Computed values

Calculations on Ni₅Al in No. 65 (under uniaxial strain of -1.5% in the [001] direction) with PBEsol yield a volume of 10.7 Å^3/atom.
Measurements on unstrained PbSiO3 (P2/c) find a volume of 14.93 Å³/atom (diffraction). With PET-OMat-S (machine-learned potential), we obtain for PbSiO3 in Pm-3m (-1.5% biaxial strain in the (001) plane) a volume of 10.4 Å^3/atom.
With MACE-MPA-0+D3(BJ) (machine-learned potential), we obtain for CsKPb₂O₃ in No. 5 a volume of 24.6 Å^3/atom.
With PBEsol, we obtain for Al6N5As in P31m a volume of 11.9 Å^3/atom.